[PBEsol] PdNi3 (Pmmm): Voigt-Reuss-Hill Poisson ratio ν_VRH = 0.322, v_L (polycrystal) = 5.722 km s⁻¹, polycrystalline transverse sound velocity = 2.930 km s⁻¹, elastic Debye temperature θ_D = 432.6 K
[PBE] Ge: Voigt-Reuss-Hill Poisson ratio ν_VRH = 0.201, v_L (polycrystal) = 4.860 km s⁻¹, polycrystalline transverse sound velocity = 2.974 km s⁻¹, elastic Debye temperature θ_D = 338.6 K; vs experiment: Poisson's ratio = 0.278 (cubic), longitudinal speed of sound = 5400 m/s, transverse speed of sound = 3.18 km/s (298 K, quasi-isotropic), Debye temperature = 374 K (diamond, 300 K)
[PBEsol] cubic AgRh3 (#221): Voigt-Reuss-Hill Poisson ratio ν_VRH = 0.318, v_L (polycrystal) = 5.495 km s⁻¹, polycrystalline transverse sound velocity = 2.838 km s⁻¹, elastic Debye temperature θ_D = 390.4 K
[PBE] Mo: Voigt-Reuss-Hill Poisson ratio ν_VRH = 0.306, v_L (polycrystal) = 6.402 km s⁻¹, polycrystalline transverse sound velocity = 3.383 km s⁻¹, elastic Debye temperature θ_D = 448.8 K; vs experiment: Poisson's ratio = 0.293 (bcc, 298 K), longitudinal speed of sound = 6286 m/s, transverse speed of sound = 3350 m/s, or 3.35 km/s (bcc), Debye temperature = 423 K (compiled low-temperature limit)
[r2SCAN] ThAs (Pm-3m): Voigt-Reuss-Hill Poisson ratio ν_VRH = 0.341, v_L (polycrystal) = 3.777 km s⁻¹, polycrystalline transverse sound velocity = 1.854 km s⁻¹, elastic Debye temperature θ_D = 213.9 K
[PBEsol] FeTi (Pm-3m): Voigt-Reuss-Hill Poisson ratio ν_VRH = 0.291, v_L (polycrystal) = 7.058 km s⁻¹, polycrystalline transverse sound velocity = 3.833 km s⁻¹, elastic Debye temperature θ_D = 550.7 K; vs experiment: Debye temperature = 529 K (CsCl type, Mossbauer lattice temperature from 78-295 K slope, bare Fe atom mass assumed, 57Fe Mossbauer recoil-free fraction)
[PBEsol] Cu: Voigt-Reuss-Hill Poisson ratio ν_VRH = 0.340, v_L (polycrystal) = 5.121 km s⁻¹, polycrystalline transverse sound velocity = 2.520 km s⁻¹, elastic Debye temperature θ_D = 374.8 K; vs experiment: Poisson's ratio = 0.355 (polycrystal, 99.9% pure), longitudinal speed of sound = 4700 m/s (typical value), transverse speed of sound = 2270 m/s (298 K, rolled), Debye temperature = 343 K (compiled low-temperature limit)
[r2SCAN] Au: Voigt-Reuss-Hill Poisson ratio ν_VRH = 0.423, v_L (polycrystal) = 3.179 km s⁻¹, polycrystalline transverse sound velocity = 1.161 km s⁻¹, elastic Debye temperature θ_D = 151.1 K; vs experiment: Poisson's ratio = 0.42 (hard drawn), longitudinal speed of sound = 3.24 km/s (approximate), transverse speed of sound = 1200 m/s (293 K, hard-drawn), Debye temperature = 165 K (fcc)
[WC] NaCl-type HfC: Voigt-Reuss-Hill Poisson ratio ν_VRH = 0.199, v_L (polycrystal) = 6.310 km s⁻¹, polycrystalline transverse sound velocity = 3.869 km s⁻¹, elastic Debye temperature θ_D = 550.5 K; vs experiment: Poisson's ratio = 0.18 (298 K), Debye temperature = 553 K (from elastic constants, per gram-atom of alloy)
[PBE] FeCoNi2 (Pmm2): Voigt-Reuss-Hill Poisson ratio ν_VRH = 0.317, v_L (polycrystal) = 5.874 km s⁻¹, polycrystalline transverse sound velocity = 3.039 km s⁻¹, elastic Debye temperature θ_D = 454.0 K
[LDA] cubic AlP: Voigt-Reuss-Hill Poisson ratio ν_VRH = 0.265, v_L (polycrystal) = 8.015 km s⁻¹, polycrystalline transverse sound velocity = 4.530 km s⁻¹, elastic Debye temperature θ_D = 552.6 K; vs experiment: Debye temperature = 687 K (300 K)
[r2SCAN] cubic Ge5C3 (#215): Voigt-Reuss-Hill Poisson ratio ν_VRH = 0.193, H_V (empirical estimate) = 16.30 GPa, v_L (polycrystal) = 7.020 km s⁻¹, polycrystalline transverse sound velocity = 4.332 km s⁻¹, elastic Debye temperature θ_D = 584.7 K
[PET-OMat-S (machine-learned potential)] K6MnCl8 (Fm-3m): Voigt-Reuss-Hill Poisson ratio ν_VRH = 0.268, v_L (polycrystal) = 3.796 km s⁻¹, polycrystalline transverse sound velocity = 2.136 km s⁻¹, elastic Debye temperature θ_D = 220.8 K
[LDA] rock-salt HfN: Voigt-Reuss-Hill Poisson ratio ν_VRH = 0.254, v_L (polycrystal) = 6.148 km s⁻¹, polycrystalline transverse sound velocity = 3.533 km s⁻¹, elastic Debye temperature θ_D = 522.9 K; vs experiment: Poisson's ratio = 0.25 (cubic), Debye temperature = 421 K (B1, calorimetric, computed per mole of metal atoms, not per mole of all atoms, low-temperature specific heat)
[SevenNet-l3i5 (machine-learned potential)] MgAl2Se4 spinel: Voigt-Reuss-Hill Poisson ratio ν_VRH = 0.331, v_L (polycrystal) = 4.875 km s⁻¹, polycrystalline transverse sound velocity = 2.450 km s⁻¹, elastic Debye temperature θ_D = 288.8 K